Task: estimate the PBE+D3(BJ) result for demicheleite-(Cl) (bismuth thiochloride) (+1% biaxial strain in the (001) plane, other dimensions held).
Answer: hole effective mass (harmonic mean over directions) 0.798 m_e, strain energy 0.843 meV atom⁻¹ and mean in-plane stress (negative in compression) 0.646 GPa

Task: estimate the HSE06@PBE result for LaTaN2O in #69 (-1% uniaxial strain along [010]).
Answer: theoretical smallest direct gap 1.912 eV
When unstrained LaTaN2O (alloy, Imma) is measured, the band gap is 2.0 eV (optical measurement).